Computed values

Task: estimate the r2SCAN+D3(BJ) result for Sc4S (space group R-3m, rhombohedral).
Answer: mean atomic volume 22.4 Å3/atom

Task: estimate the HSE06 result for YAgTe2 (space group P212121, orthorhombic).
Answer: mean atomic volume 30.0 Å3/atom

When C4N6 (Cmce) at ambient pressure is measured, the volume is 14.21 Å³/atom (150 K, diffraction).
Task: estimate the rVV10 result for C4N6 (space group Cmce, orthorhombic) (P = 4 GPa).
Answer: mean atomic volume 11.3 Å3/atom

Experiment gives Cs2MgH4 (Pnma) a volume of 23.59 Å³/atom (diffraction).
Q: What does SevenNet-l3i5+D3(BJ) (machine-learned potential) give for Cs2MgH4 (space group I4/mmm, tetragonal)?
A: The mean atomic volume is 19.0 Å3/atom.

Task: estimate the HSE06 result for MgPt2In (space group P4/mmm, tetragonal).
Answer: mean atomic volume 16.5 Å3/atom

Q: What does LDA give for Cs4AgI3 (space group Cmmm) (at 4 GPa)?
A: The mean atomic volume is 40.8 Å3/atom.

Experimentally, unstrained NiMn (Pm-3m) has a volume of 13.23 Å³/atom (diffraction).
Q: What does r2SCAN give for B2 NiMn ([110] axis strained uniaxially by -0.8%)?
A: The mean atomic volume is 12.4 Å3/atom.

Experiment gives SiP (Cmc21) at ambient pressure a volume of 20.64 Å³/atom (293 K, diffraction).
Task: estimate the rev-vdW-DF2 result for silicon monophosphide (space group R-3m, rhombohedral) (P = 4.5 GPa).
Answer: mean atomic volume 18.6 Å3/atom

Task: estimate the optPBE-vdW result for NbVAu2 (space group P4/mmm) (-1.5% biaxial strain in the (110) plane).
Answer: mean atomic volume 16.6 Å3/atom

When Ba3W2O9 (R-3c) is measured, the volume is 14.77 Å³/atom (diffraction).
Task: estimate the MACE-MPA-0+D3(BJ) (machine-learned potential) result for Ba3W2O9 (space group R-3m, rhombohedral).
Answer: mean atomic volume 14.6 Å3/atom

Task: estimate the r2SCAN+rVV10+SOC result for MgTlBiCl6 (space group P312, trigonal) ((11-20) plane strained biaxially by -2.4%).
Answer: mean atomic volume 29.2 Å3/atom

Q: What does r2SCAN give for La3Tl3S3TeSe2 (space group Cm, monoclinic)?
A: The mean atomic volume is 31.9 Å3/atom.